formula & symmetry & case & functional & remark & result & measured \\
\hline
Po2Bi2S & R-3m & two-dimensional structure, 1-layer-thick film & HSE06+D3 & - & effective mass of electrons 0.07 m₀ & - \\
ordered Ta0.25Nb0.75S2 & R-3m & - & r²SCAN+D3(BJ) & - & mean atomic volume 19.8 Å^3/atom & - \\
(10-10) ScZnIn surface & P-62m & 6.6-Å-thick slab & r²SCAN+SOC & - & electron work function 3.87 eV & - \\
MnCuSn2S6 & Pm & - & rev-vdW-DF2 & - & enthalpy of formation -0.39 eV per atom & - \\
ordered Cs0.2Rb0.8Br & I4/mmm & - & vdW-DF-C09 & doubtful: it includes the strain energy of another functional's geometry & enthalpy of formation -2.15 eV per atom & - \\
Co3Ga2 & P4/mmm & - & r2SCAN meta-GGA & doubtful & mean atomic volume 11.6 Å^3/atom & - \\
FrLuSe2 & - & (11-20) thin film, thickness t ≈ 8 Å (ordered-cell indices), Tl substitution at the outermost Fr sites & r2SCAN meta-GGA & - & electron affinity (EA) 3.32 eV & - \\
TaIrRh & P63/mmc & (10-10) surface, 3.8 Å film & rMS-RPBEl & - & electron work function 4.02 eV & - \\
(001) Li2O surface & P42/mnm & 4.6-Å-thick slab & rigid-ion Morse (force field) & - & surface energy σ 1.05 J m-2 & - \\
Pb5CdSe3Te3 & P3m1 & neutral Se-on-Te antisite (site 1 of 3), 36-atom cell & DFT-LDA & - & calculated width of the largest electronic gap close to E_F 0.462 eV; calculated HOMO-LUMO gap 0.462 eV & - \\
CuCNS & P63mc & Al substituting for Cu, 1 in 18 & r²SCAN0 & - & calculated width of the largest electronic gap close to E_F 1.451 eV; calculated HOMO-LUMO gap 0.000 eV; net μ_spin per cell 2 Bohr magnetons; largest on-site spin moment 0.105 Bohr magnetons & undoped CuCNS (P63mc): band gap = 3.6 eV \\
(100) Ni5In surface & Cmmm & 5.5-Å-thick slab & GGA-PBEsol & - & DOS near E_F (about ±0.2 eV) 1.541 states/eV per atom; spin polarization near E_F -68.32 %; largest on-site spin moment 0.605 Bohr magnetons & - \\
InGa6P3Sb4 & Cm & neutral In-on-P antisite defect (In_{P}) (site 2 of 3), 42-atom simulation cell, with respect to the elemental phases & GGA-PBEsol & doubtful & formation energy 1.65 eV & - \\
La2PbSnO6 & R3 & neutral Pb vacancy, 40-atom cell, from the pure elements & r2SCAN meta-GGA & - & formation energy 2.55 eV & - \\
MgSnGe2O6 & C2/c & - & HSE06 hybrid DFT & - & calculated energy gap 3.23 eV & - \\
K2AgNiBr6 & R-3 & - & r2SCAN meta-GGA & - & DOS near E_F (about ±0.2 eV) 0.169 states/eV per atom; spin polarization near E_F 98.83 %; largest on-site spin moment 1.235 Bohr magnetons & - \\